## MoTi5N6 in C2/m, -3.6% uniaxial deformation along [001]
DFT-LDA results
DOS within ~0.4 eV of EF: 0.439 states/eV per atom

## Ta2Mo2O11 in R-3m
LDA+U results
remark: doubtful
direction-averaged hole mass mh (harmonic mean): 2.110 m₀

## TiHfSr2O6 in Fm-3m, -3.6% uniaxial deformation along [001]
GGA-PBE results
cell volume per atom: 13.0 Å³/atom

## InScYN3 in P3m1
r2SCAN meta-GGA results
Debye temperature ΘD from the average sound velocity: 591.2 K

## ZnCaO2 in P3m1, (0001)-plane biaxial strain: +1%
PBE0@PBE results
calculated band gap: 4.66 eV

## AlInO3 in R32
DFT-LDA results
remark: doubtful
direction-averaged hole mass mh (harmonic mean): 1.673 m₀

## WMoO6 in P4mm, +2.25% biaxial strain in (001), no Poisson relaxation
PET-MAD-S 1.6 (machine-learned potential) results
energy difference ΔE with respect to the unstrained lattice: 18.93 meV/atom
mean in-plane stress (negative in compression): 9.296 GPa

## barium diiodide in R-3m
PET-OMat-S (machine-learned potential) results
remark: doubtful: it includes the strain energy of another functional's geometry
ΔHf: -1.89 eV per atom
observed: BaI2 (Pnma): formation enthalpy -2.09 eV/atom (298 K)

## SnCdLi in P6_3/mmc, same cell size and shape as LiAuSn
GGA-PBE results
DOS within ~0.2 eV of EF: 0.398 states/eV per atom

## AlGa2BAs4 in Pm, +1.5% uniaxial deformation along [100]
GFN1-xTB (tight binding) results
cell volume per atom: 20.4 Å³/atom

## Cd2ZnF2Br4 in P4/mmm
PET-MAD-S 1.6 (machine-learned potential) results
VRH shear modulus G: 11.05 GPa
E_Hill: 29.88 GPa
highest zone-center phonon frequency of the computed cell: 563.0 cm-1
ΔE relative to the I4/mmm configuration: -28.63 meV/atom
νH: 0.352

## Re2MoO9 in P4/mmm
PET-OMat-S (machine-learned potential) results
VRH shear modulus G: 124.3 GPa
E_Hill: 314.5 GPa
elastic tensor component C11: 577.6 GPa
elastic tensor component C12: 44.76 GPa
elastic tensor component C13: 49.81 GPa
elastic tensor component C33: 561.5 GPa

## Hg5S2Se2Te in R3m
DFT-LDA results
calculated band gap: 0.00 eV

## akimotoite (MgSiO3) in R-3, -1% uniaxial strain along [0001]
rigid-ion Morse (force field) results
energy difference ΔE with respect to the unstrained lattice: 0.956 meV/atom
tension-positive uniaxial stress: -3.315 GPa

## cubic strontium titanium trioxide, under an applied pressure of 12 GPa
GGA-PBE results
remark: without LO-TO splitting
highest-frequency Γ mode without LO–TO splitting: 577 cm-1
observed: SrTiO3 (cubic perovskite, Pm-3m) at ambient pressure: highest zone-centre phonon 546 cm⁻¹ (earlier experimental reports)

## InAl2Sb3 in P3m1, +1% uniaxial strain along [0001]
PBE+D3 results
calculated lowest direct bandgap: 0.501 eV

## MnCd4S5 in R3m
DFT-LDA results
unit cell dimension a: 4.038 angstrom
c: 49.22 angstrom
theoretical density: 4.766 g/cm3
mean nearest-neighbour (NN) spacing: 2.449 angstrom
shortest center-to-vertex distance in the S coordination polyhedron: 2.331 angstrom
d_max from S to its first coordination shell: 2.500 angstrom

## MoCr2Si6 in C222, -1.6% biaxial strain in the (001) plane
GGA-PBE results
cell volume per atom: 12.2 Å³/atom

## GaIn3AsP3 in Pmm2
DFT-LDA results
calculated band gap: 0.26 eV

## Hf6CoBi2 in P-62m, +3% biaxial strain in the (0001) plane
GGA-PBEsol results
cell volume per atom: 21.3 Å³/atom

## perovskite caesium cadmium fluoride, (001)-plane biaxial strain: -0.8%
DFT-LDA results
remark: doubtful
direction-averaged hole mass mh (harmonic mean): 0.953 m₀

## cubic monostrontium ruthenate in Pm-3m
r2SCAN meta-GGA results
net magnetic moment μ: 0.42 μB per atom
observed: SrRuO3 (Pnma): net moment 0.324 μB/atom (roughly, extrapolated to 0 K, by SQUID magnetometry, on a single crystal)

## BiNbLi2O6 in R-3
PET-MAD-S 1.6 (machine-learned potential) results
remark: without LO-TO splitting
highest-frequency Γ mode without LO–TO splitting: 786 cm-1

## lead metaantimonate in P-31m
revPBE results
cell volume per atom: 15.5 Å³/atom
observed: volume 14.49 Å³/atom (diffraction)

## Fe4Co3Ni in I4/mmm, -2.4% biaxial strain in the (100) plane
rVV10 results
calculated band gap: 0.00 eV

## Si3Ge5 in Cm, (001)-plane biaxial strain: +0.5%
r2SCAN meta-GGA results
calculated band gap: 0.39 eV

## TaHfVC3 in P-3m1
PET-OMat-S (machine-learned potential) results
elastic tensor component C44: 207.6 GPa

## MoWN2 in P-3m1
r2SCAN meta-GGA results
calculated band gap: 0.00 eV

## Al4TeSe2S in P3, (0001)-plane biaxial strain: +1%
optB88-vdW results
calculated band gap: 1.13 eV

## TiNbN2 in P-6m2
GGA-PBEsol results
lowest zone-center optical phonon frequency (negative if imaginary): 201.9 cm-1

## SnInAg6 in P4/mmm
GGA-PBE results
DOS within ~0.2 eV of EF: 0.291 states/eV per atom

## MoWS2Te2 in P3m1
GW (G₀W₀@PBE) results
calculated lowest direct bandgap: 1.781 eV